Simulation summary

monoclinic Li$_{2}$SnGeSe$_{3}$S [#8]; HSE06; mean atomic volume: 24 Å^3/atom
cubic CaAgRhH$_{6}$ [#216], -1.5% uniaxial deformation along [001]; DD-r²SCANH; computed lowest direct band-gap energy E$_{dir}$: 5.165 eV
cubic NbV$_{3}$C$_{4}$ [#221]; r²SCAN-L; mean atomic volume: 10 Å^3/atom
orthorhombic BeCd$_{3}$Se$_{2}$Te$_{2}$ [#35]; PBEsol; CBM effective mass: 0.10 m_e
hexagonal sodium disulfide [#187]; PBEsol on HSE06 bands + SOC; directionally averaged electron mobility at 300 K: 32.16 cm² V⁻¹ s⁻¹; basal-plane electron mobility at 300 K: 11.61 cm² V⁻¹ s⁻¹; c-axis electron mobility at 300 K: 73.25 cm² V⁻¹ s⁻¹
tetragonal Co$_{2}$NiRu$_{5}$ [#139]; optB86b-vdW; DOS within ~0.2 eV of E$_{F}$: 1.343 states/eV per atom; spin polarization around the Fermi energy: 1.51 %; largest single-site spin moment (m$_{max}$): 0.710 μ_B
triclinic Cu$_{4}$Zn$_{2}$Ge$_{2}$Se$_{5}$S$_{3}$ [#1]; HSE06; computed band gap E$_{g}$: 1.4 eV
monoclinic Cu$_{2}$HgPbSSe$_{3}$ [#8]; PET-MAD-S 1.6 (machine-learned potential); Hill-averaged shear modulus G$_{H}$: 16.36 GPa; aggregate Young's modulus Y (VRH): 44.79 GPa; Poisson's ratio (Voigt–Reuss–Hill average): 0.368; polycrystalline longitudinal elastic wave velocity v$_{l}$: 3.410 km/s; aggregate shear-wave velocity V$_{S}$: 1.557 km/s; Debye temperature from elastic constants: 179.3 K
Li2BaGeSe2S2 [Fmm2]; AM05; mean atomic volume: 24 Å^3/atom
cubic Rb$_{2}$LiInF$_{6}$ [#225]; HSE06; computed band gap E$_{g}$: 7.8 eV
BeAg2SiS4 [I-42m]; BEEF-vdW; ΔE$_{f}$: -0.5 eV atom⁻¹
monoclinic MgZn$_{3}$S$_{4}$ [#6]; DSH; computed band gap E$_{g}$: 4.3 eV [observed: Zn0.75Mg0.25S (alloy, P63mc): band gap = 3.95 eV (film, 300 K, optical transmission)]
trigonal HfSn$_{3}$SSe$_{7}$ [#156], biaxial ε$_{∥}$ = -1.2%, (0001) plane; r²SCAN+D3(BJ); a: 3.740 Å; cell parameter along the c axis: 24.97 Å; crystal density: 6.144 g/cm^3; avg. NN distance r$_{NN}$: 2.667 Å; minimum first-shell coordination distance d$_{min}$ of Hf: 2.665 Å; distance from Hf to its farthest first-shell neighbor: 2.666 Å
orthorhombic CoNi$_{2}$CuAl$_{4}$ [#47]; PBEsol; room-temperature resistivity: 10 uOhm cm
Zr6AlC [R-3]; HSE06; lowest Γ-point phonon frequency excluding acoustic modes (imaginary reported as negative): 77.03 1/cm
rhombohedral Na$_{2}$MoBr$_{6}$ [#148]; r2SCAN; computed band gap E$_{g}$: 0.0 eV